{"formula": "beta-Si3N4", "sg": "P63/m", "case": "at 3 GPa", "experimental value": "Si3N4 (Fd-3m) at ambient pressure: band gap = 4.85 eV (powder, soft X-ray emission and absorption)", "xc": "HSE06@PBE", "calculated minimum direct band gap [eV]": 6.077}
{"formula": "silica", "sg": "P3121", "case": "under 5 GPa", "experimental value": "SiO2 (P42/mnm) at ambient pressure: optical gap = 8.75 eV (single crystal, 290 K, optical absorption threshold)", "xc": "RPBE", "calculated minimum direct band gap [eV]": 6.288}
{"formula": "alpha-bismuth triborate", "sg": "C2", "case": "uniaxially strained by -2.4% along [001]", "xc": "GW (G0W0 from PBE)", "calculated minimum direct band gap [eV]": 6.354}
{"formula": "GaAlPAs", "sg": "Pmm2", "case": "uniaxially strained by -1.6% along [010]", "xc": "PBE0@PBE", "calculated minimum direct band gap [eV]": 2.660}
{"formula": "sulvanite-type Cu3TaSe4", "sg": "P-43m", "xc": "rSCAN", "calculated minimum direct band gap [eV]": 2.229}
{"formula": "beta-gallium(II) sulfide", "sg": "P63/mmc", "experimental value": "smallest direct gap = 2.92 eV (modulated reflectance at room temperature)", "xc": "HSE06@PBE", "calculated minimum direct band gap [eV]": 2.533}
{"formula": "ReO3-type tungsten(VI) oxide", "case": "uniaxially strained by +3% along [111]", "experimental value": "unstrained WO3 (P21/c): smallest direct gap = 3.5 eV (direct optical gap, photoelectrochemical)", "xc": "GW (G0W0 from PBE)", "calculated minimum direct band gap [eV]": 1.872}
{"formula": "In4GaAlAs6", "sg": "P3m1", "xc": "DFT-HSE06", "calculated minimum direct band gap [eV]": 0.763}
{"formula": "Cs3La3Si2I4", "sg": "Cc", "xc": "HSE06@PBE", "calculated minimum direct band gap [eV]": 1.100}
{"formula": "Ca2PbSnF8", "sg": "P4mm", "xc": "DFT (LDA)", "calculated minimum direct band gap [eV]": 3.228}
{"formula": "Al4Sb3Bi", "sg": "P-4m2", "xc": "PW91", "calculated minimum direct band gap [eV]": 0.708}
{"formula": "antifluorite dipotassium oxide", "sg": "Fm-3m", "xc": "GW (G0W0 from LDA)", "calculated minimum direct band gap [eV]": 4.062}
{"formula": "BST50", "sg": "Fm-3m", "case": "(001)-plane biaxial strain: +3%", "experimental value": "BaSrTi2O6 (alloy, Pm-3m): smallest direct gap = 3.96 eV (film, optical transmittance)", "xc": "DFT (LDA)", "calculated minimum direct band gap [eV]": 1.593}
{"formula": "InGaSeTe", "sg": "Ima2", "case": "ε_biax = -3.6% in the (001) plane, all other strains zero", "xc": "DFT-r2SCAN", "calculated minimum direct band gap [eV]": 0.415}
{"formula": "GeSc2SeTe3", "sg": "Imm2", "case": "+4.5% biaxial strain in the (100) plane", "xc": "DFT-HSE06", "calculated minimum direct band gap [eV]": 1.366}
{"formula": "gallium selenide", "case": "sheet, in-plane uniaxial ε = +1.5%, ⊥ shortest lattice translation", "xc": "PBE+D3", "calculated minimum direct band gap [eV]": 1.831}
{"formula": "Sc2TaNbO8", "sg": "Immm", "xc": "DFT-r2SCAN", "calculated minimum direct band gap [eV]": 2.743}
{"formula": "Mg2SSe", "sg": "P4/mmm", "xc": "HSE06@PBE", "calculated minimum direct band gap [eV]": 3.260}
{"formula": "Sn2S3Se", "sg": "P3m1", "case": "ε_biax = +2% in the (0001) plane, all other strains zero", "xc": "PBEsol+D3(BJ)", "calculated minimum direct band gap [eV]": 0.933}
{"formula": "BaMgOS", "sg": "Cmcm", "xc": "HSE06@PBE", "calculated minimum direct band gap [eV]": 3.712}
{"formula": "LiH", "sg": "Fm-3m", "case": "-2% uniaxial strain along [111]", "xc": "HSE06@PBE", "calculated minimum direct band gap [eV]": 3.972}
{"formula": "Cd5ZnS6", "sg": "P3m1", "case": "(0001)-plane biaxial strain: +1%", "xc": "DFT-PBEsol", "calculated minimum direct band gap [eV]": 1.149}
{"formula": "TaSbO5", "sg": "I4mm", "xc": "DFT-PBE", "calculated minimum direct band gap [eV]": 2.129}
{"formula": "ScGaAl2O6", "sg": "P-3m1", "xc": "WC", "calculated minimum direct band gap [eV]": 3.138}